Computed values

Task: estimate the mBJ result for SrMoF6 (space group P312) (+0.8% biaxial strain in the (11-20) plane).
Answer: calculated band gap 2.23 eV

Q: What does r2SCAN0 give for ZnSe (zinc monoselenide) (space group P4_2/mnm)?
A: The calculated band gap is 3.54 eV.
As measured, ZnSe (zincblende, F-43m) has a band gap of 2.7 eV (298 K).

Q: What does GGA-PBEsol give for CaCuSn (space group P4/nmm)?
A: The calculated band gap is 0.00 eV.

Task: estimate the PBEsol+D3(BJ) result for Sb2OSe2 (space group C2/m).
Answer: calculated band gap 0.79 eV

Task: estimate the GGA-PBEsol result for Li4ZnCuAl2 (space group Cmmm).
Answer: calculated band gap 0.00 eV

Q: What does r2SCAN meta-GGA give for HfTiNbN3 (space group I4mm) (under 4.5 GPa pressure)?
A: The calculated band gap is 0.00 eV.

Q: What does TASK give for RbCsCd2As2 (space group P-3m1) (at the lattice parameters of RbCsZn2As2)?
A: The calculated band gap is 1.18 eV.

Task: estimate the DFT-LDA result for Ga2InSb2 (space group P-3m1).
Answer: calculated band gap 0.00 eV

Q: What does DFT-LDA give for Cd4HgS4Te (space group Imm2) (biaxial ε∥ = -2%, (001) plane)?
A: The calculated band gap is 0.00 eV.

Task: estimate the OFR2 result for Sc2GeSe (space group R-3m).
Answer: calculated band gap 0.00 eV

Q: What does HSE06 hybrid DFT give for MnS2 (manganese disulphide) (space group R-3m) (biaxial ε∥ = +2.4%, (0001) plane)?
A: The calculated band gap is 0.37 eV.
As measured, unstrained MnS2 (Pa-3) has a band gap of 2.0 eV (approximate value quoted from Zhou et al.).

Task: estimate the PBEsol+SOC result for rock salt gallium monotelluride (space group Fm-3m) (biaxial ε∥ = +2.25%, (001) plane).
Answer: calculated band gap 0.00 eV
Measurements on unstrained GaTe (C2/m) find a band gap of 1.66 eV (298 K).